DFT results

crystal; space group; case; functional; remark; result; expt.
ordered Zr0.25Ti0.75N; #12; biaxially strained by +3% in the (010) plane; PBE; -; volume 10.7 Å³/atom; -
ordered Sr0.25Ca0.75F2; #221; -; PBEsol; -; calculated band gap E_g 6.99 eV; -
antiperovskite Sc3BPb; -; -; PET-OMAD-S (machine-learned potential); -; volume 19.8 Å³/atom; volume = 19.75 Å³/atom (diffraction)
tetragonal barium titanate; #99; +2.4% (100) biaxial strain, out-of-plane dimension fixed; PBE; doubtful: it includes the strain energy of another functional's geometry; energy difference ΔE with respect to the unstrained lattice -9.527 meV/atom; -
ScInGa2O6; #164; biaxially strained by +2% in the (0001) plane; PBEsol; -; volume 11.5 Å³/atom; -
HfZrVN3; #164; P-3m1 chemical order, 33% hetero-pairs; PBE; -; electronic DOS in a window of about ±0.4 eV centered on the Fermi energy 0.541 states/eV per atom; -
PbZnSe2; #156; -; rVV10; -; E_form -0.46 eV atom⁻¹; -
LaScO3; P3m1; at 3 GPa; SCAN; -; volume 13.5 Å³/atom; LaScO3 (Pnma) at ambient pressure: volume = 13.31 Å³/atom (diffraction)
Sn2CdIn; #225; -; PET-OMAD-S (machine-learned potential); -; lowest zone-centre optic mode frequency (negative when imaginary) 61.34 1/cm; -
NiCu5Al2; R-3m; -; PBEsol; -; electronic DOS in a window of about ±0.2 eV centered on the Fermi energy 0.326 states/eV per atom; -
FeHf2NbO8; Cmm2; -; PBE; doubtful: it includes the strain energy of another functional's geometry; E_form -2.70 eV atom⁻¹; -
CoCrCl6; -; sheet, on the lattice of TiCrCl6; PBE; -; max. atomic spin moment m_s 2.784 μB; -
L12 Ni3Fe; Pm-3m; +1% biaxial strain in the (001) plane; LDA; -; "electronic DOS in a window of about ±0.2 eV centered on the Fermi energy 0.824 states/eV per atom; mean Fermi velocity ⟨v_F⟩ 2.682 10⁵ m/s; spin polarization near the Fermi level -60.24 %; max. atomic spin moment m_s 2.766 μB"; unstrained Ni3Fe (Pm-3m): ordered moment = 2.75 μB (for Fe, neutron diffraction)
Zn2InAlO5; #194; biaxially strained by +1% in the (0001) plane; LDA; -; volume 11.2 Å³/atom; -
TaNbWC3; #107; -; r2SCAN; -; electronic DOS in a window of about ±0.2 eV centered on the Fermi energy 0.378 states/eV per atom; -
Ba2SnPbO6; #123; -; SevenNet-l3i5 (machine-learned potential); -; "stiffness matrix element C44 66.17 GPa; Hill-averaged Poisson ratio 0.244; v_L (polycrystal) 5.343 km s⁻¹; polycrystalline transverse sound velocity 3.111 km s⁻¹; elastic-constant Debye temperature T_D 410.9 K"; -